Calculated properties

r²SCAN predicts that ordered Hg0.5Cd0.5S2C2N2 (#82) has a computed smallest direct band-gap energy E_g,dir of 2.92 eV and a computed band gap in the presence of spin-orbit coupling of 2.84 eV. Experiment gives it a band gap of 3.27 eV.
HSE gives KGeNbO5 (C2/c) a computed smallest direct band-gap energy E_g,dir of 4.48 eV and a computed band gap in the presence of spin-orbit coupling of 4.39 eV.